{"formula": "TiP2O6F2", "sg": "P-3m1, no. 164", "xc": "r²SCAN+D3(BJ)", "enthalpy of formation [eV per atom]": -2.8}
{"formula": "intermetallic Au4AgGa", "sg": "Cmmm, no. 65", "xc": "r2SCAN", "D(E) averaged from about 0.2 eV below to about 0.2 eV above EF [states/eV per atom]": 0.296, "Hill shear modulus [GPa]": 18.48, "aggregate Young's modulus Y (VRH) [GPa]": 52.95, "Poisson's ratio νH in the Hill approximation": 0.433, "polycrystalline longitudinal elastic wave velocity vl [km/s]": 3.169, "transverse acoustic velocity vT in polycrystalline form [km/s]": 1.090}
{"formula": "Pd2Al3", "sg": "P63/mmc", "case": "at 6 GPa", "xc": "r2SCAN", "lattice parameter along the a axis [Å]": 3.817, "c-axis length [Å]": 12.84, "density [g/cm3]": 6.023, "mean nearest-neighbour distance [Å]": 2.473, "average of the 8 shortest interatomic distances from the Pd site [Å]": 2.562, "experiment": "Pd2Al3 (P-3m1) at ambient pressure: density 6.132 g/cm³ (X-ray)"}
{"formula": "ScP (scandium phosphide)", "sg": "P63/mmc, no. 194", "case": "relaxed from the NiAs structure type", "xc": "HSE06", "remark": "doubtful: it includes the strain energy of another functional's geometry", "enthalpy of formation [eV per atom]": -1.6, "experiment": "ScP (Fm-3m): formation enthalpy -343 kJ/mol (298 K, Knudsen effusion at 1767-2209 K)"}
{"formula": "SnTe", "sg": "Pm-3m", "case": "at 2 GPa", "xc": "PBEsol", "D(E) averaged from about 0.2 eV below to about 0.2 eV above EF [states/eV per atom]": 0.668, "Fermi velocity averaged over the Fermi surface [10⁵ m/s]": 8.708}
{"formula": "CuPS3", "sg": "P42/mnm, no. 136", "case": "external pressure of 4 GPa", "xc": "GAM", "calculated smallest direct gap [eV]": 1.580, "experiment": "CuPS3 (P42/mnm) at ambient pressure: band gap 2.2 eV (298 K, UV-vis diffuse reflectance)"}
{"formula": "HfZrI4Cl2", "sg": "C2, no. 5", "case": "+2% (001) biaxial strain, out-of-plane dimension fixed", "xc": "r²SCAN+D3(BJ)", "E(ε) − E(0) [meV/atom]": 1.124, "mean in-plane stress σ∥ (positive = tensile) [GPa]": 0.341}
{"formula": "Sc2S2Se", "sg": "R-3m", "xc": "r²SCAN+D3(BJ)", "average volume per atom [Å³/atom]": 22}
{"formula": "Na2VS2F", "sg": "C2/m, no. 12", "case": "external pressure of 4 GPa", "xc": "PBEsol", "maximum distance from F to its first-shell neighbors [Å]": 2.296, "volume change [%]": -6.986}
{"formula": "Ba2CaNb3O9 (barium calcium niobium oxide)", "sg": "P-3m1, no. 164", "xc": "r2SCAN", "calculated electronic band gap [eV]": 0.0}
{"formula": "Ba2SrV2O8 (barium strontium vanadium oxide)", "sg": "R-3m, no. 166", "xc": "r2SCAN", "harmonic average of the effective mass of holes over crystal directions [m0]": 2.548}
{"formula": "Y2TeS", "sg": "R3m, no. 160", "xc": "PET-MAD-S 1.6 (machine-learned potential)", "Hill shear modulus [GPa]": 44.47, "aggregate Young's modulus Y (VRH) [GPa]": 110.8, "ΔE relative to P63/mmc [meV/atom]": 21.46, "Poisson's ratio νH in the Hill approximation": 0.246, "polycrystalline longitudinal elastic wave velocity vl [km/s]": 4.859, "transverse acoustic velocity vT in polycrystalline form [km/s]": 2.821}